Computed values

According to r2SCAN meta-GGA, Mg3AlN3 (R3m) has a calculated minimum vertical gap between the valence and conduction bands of 2.57 eV.
At the HSE06 hybrid DFT level, ZnMg$_3$Te$_4$ (I$\bar{4}$2m) shows a calculated minimum vertical gap between the valence and conduction bands of 2.94 eV.
At the HSE06 hybrid DFT level, rock-salt YN (Fm-3m) shows a calculated minimum vertical gap between the valence and conduction bands of 1.54 eV. Measurements on it find a smallest direct gap of 1.45 eV (powder, optical absorption edge).
At the HSE06 hybrid DFT level, Nowotny–Juza lithium zinc nitride shows a calculated minimum vertical gap between the valence and conduction bands of 1.90 eV. As measured, it has a band gap of 1.98 eV (photoacoustic spectroscopy).
According to HSE06 hybrid DFT, Li3MoO4(OH) (Cc) has a calculated minimum vertical gap between the valence and conduction bands of 4.19 eV.
At the HSE06 hybrid DFT level, copper germanium sulphide (Cmc2$_1$) shows a calculated minimum vertical gap between the valence and conduction bands of 1.66 eV, a ρ$_{calc}$ of 4.38 g/cm³ and an E$_{hull}$ (compound itself excluded from the hull) of -22 meV per atom. When Cu2GeS3 (Cc) is measured, the band gap is 1.59 eV (exciton photoluminescence). When Cu2GeS3 (cubic, F-43m) is measured, the density is 4.36 g/cm³ (X-ray density, X-ray diffraction).
According to HSE06 hybrid DFT, Tl2BaSnTe4 (I-42m) has a calculated minimum vertical gap between the valence and conduction bands of 1.00 eV.
According to HSE06 hybrid DFT, CaLi$_4$As$_2$ (P6$_3$/mmc) has a calculated minimum vertical gap between the valence and conduction bands of 2.22 eV.
At the HSE06 hybrid DFT level, WPdCu$_2$Te$_4$ (P$\bar{4}$2m) shows a calculated minimum vertical gap between the valence and conduction bands of 1.31 eV.
At the HSE06 hybrid DFT level, Na$_6$Nb$_3$SbO$_{28}$P$_6$ (P1) shows a calculated minimum vertical gap between the valence and conduction bands of 3.29 eV and a calculated fundamental gap including spin–orbit effects of 3.27 eV.
At the HSE06 hybrid DFT level, rhombohedral bismuth(III) iodide (R$\bar{3}$) shows a calculated minimum vertical gap between the valence and conduction bands of 3.09 eV. Experiment gives it a smallest direct gap of 1.96 eV (single crystal, spectroscopic ellipsometry).
At the HSE06 hybrid DFT level, Ga$_2$TeSe$_4$ (I4/m) shows a calculated minimum vertical gap between the valence and conduction bands of 2.49 eV.
At the r2SCAN meta-GGA level, NbAgK$_2$O$_4$ (Amm2) shows a calculated minimum vertical gap between the valence and conduction bands of 3.03 eV.
According to r2SCAN meta-GGA, full-Heusler Fe2TiGe (Fm-3m) has a calculated minimum vertical gap between the valence and conduction bands of 0.56 eV.
According to r2SCAN meta-GGA, RbHClF (Pmc2$_1$) has a calculated minimum vertical gap between the valence and conduction bands of 5.55 eV.
At the HSE06 hybrid DFT level, rubidium hexafluoroantimonate (R$\bar{3}$) shows a calculated minimum vertical gap between the valence and conduction bands of 7.77 eV.